| Compound | Symmetry | Case | Theory | Remark | Result | lab value |
|---|---|---|---|---|---|---|
| ordered Cd0.4Zn0.6S0.4Se0.6(100) | No. 44 | t_film = 4.0 Å | HSE06 | - | calculated smallest direct gap 3.006 eV | - |
| AgScTe2O8(010) | No. 65 | t_film = 3.6 Å | HSEsol | - | calculated smallest direct gap 1.292 eV | - |
| PbSnS2 | C2/m | (010) surface, 6.2 Å film | HISS | - | calculated smallest direct gap 1.027 eV | - |
| MgCoAs | Pnma | (010) surface, 3.9 Å film | HISS | doubtful | calculated smallest direct gap 0.659 eV | - |
| niobium(III) nitride (NbN) | No. 109 | (110) face, t_film = 5.1 Å | HSE06 | - | calculated smallest direct gap 0.650 eV | - |
| Sc2Ge2Se5 | Cm | (010) surface, 5.5 Å film | HSE06 | - | calculated smallest direct gap 2.518 eV | - |
| LiO2Cl | No. 138 | 2D sheet, 3 ML | r²SCAN+D3(BJ) | - | calculated smallest direct gap 2.978 eV | - |
| CoIn2 | I4/mcm | (101) surface, 4.2 Å film | HSE06 | - | calculated smallest direct gap 0.339 eV | - |
| ZnCa2NAs | No. 11 | - | HSE06 | - | calculated smallest direct gap 1.684 eV | - |
| K2PdS2 | Cmc21 | (010) surface, 11.5 Å film | HSE06 | - | calculated smallest direct gap 1.799 eV | - |
| Pb2CsF5 | No. 139 | - | HSE06 | - | calculated smallest direct gap 4.922 eV | - |
| SnBaS3(001) | No. 62 | t_film = 14.5 Å | PBEsol | - | calculated smallest direct gap 0.933 eV | - |
| trigonal bismuth(III) fluoride(0001) | - | t_film = 10.7 Å | HSE06 | - | calculated smallest direct gap 6.252 eV | - |
| hexagonal triberyllium dinitride(10-10) | - | t_film = 7.4 Å | r2SCAN | - | calculated smallest direct gap 3.359 eV | Be3N2 (Ia-3): band gap = 3.8 eV (film, ellipsometry) |
| RbBrF2 | No. 166 | - | HSE12s | - | calculated smallest direct gap 4.933 eV | - |
| AuPS2 | No. 6 | 2D sheet, 1-layer slab | rev-vdW-DF2 | - | calculated smallest direct gap 0.925 eV | - |
| PdBaO3(11-20) | No. 186 | t_film = 11.3 Å | HSE06 | - | calculated smallest direct gap 3.065 eV | - |
| Zn2HgSSe2(010) | No. 44 | t_film = 8.1 Å | PBEsol | - | calculated smallest direct gap 1.073 eV | - |
| BeNaP(100) | No. 129 | t_film = 5.6 Å | r2SCAN | - | calculated smallest direct gap 1.153 eV | - |
| ScAsS | P4/nmm | (100) surface, 7.3 Å film | SCAN+rVV10 | - | calculated smallest direct gap 0.758 eV | - |
| ScSeCl | No. 59 | - | LDA | - | calculated smallest direct gap 1.288 eV | - |
| RhGeTe(001) | No. 61 | t_film = 11.5 Å | HSE06 | - | calculated smallest direct gap 0.924 eV | - |
| Bi3PS3 | P21/m | (010) surface, 10.2 Å film | HSE06 | - | calculated smallest direct gap 0.444 eV | - |
| HgPb2Br4 | C2/m | - | LDA | - | calculated smallest direct gap 1.413 eV | - |
| cadmium dichloride (CdCl2) | No. 166 | 2D sheet, 5 ML | r²SCAN+D3(BJ) | - | calculated smallest direct gap 4.298 eV | bulk CdCl2 (R-3m): band gap = 6.4 eV (single crystal, near-normal-incidence reflectance) |
| SnAg2S2Se(100) | No. 36 | t_film = 12.2 Å | HSE06 | - | calculated smallest direct gap 1.854 eV | - |
| ordered K0.5Li0.5Br(010) | No. 63 | t_film = 14.5 Å | HSE06 | - | calculated smallest direct gap 5.246 eV | - |
| CoPTe | No. 29 | - | WC | - | calculated smallest direct gap 0.639 eV | - |
| CuFrAs(110) | No. 12 | t_film = 11.9 Å | TM | doubtful: the gap is so narrow that the bands may be crossed or inverted | calculated smallest direct gap 0.131 eV | - |
| InSbSSe2 | No. 156 | - | HSE06+D3(BJ) | - | calculated smallest direct gap 0.907 eV; hole mass (harmonic mean over directions) 0.514 m_e | - |
| ordered Mg0.5Zn0.5O(100) | No. 115 | t_film = 4.9 Å | HSE06 | - | calculated smallest direct gap 3.642 eV | Mg0.5Zn0.5O (alloy, P63mc): band gap = 4.5 eV (film) |
| Y3LaS6(010) | No. 11 | t_film = 7.9 Å | HSE06 | - | calculated smallest direct gap 2.953 eV | - |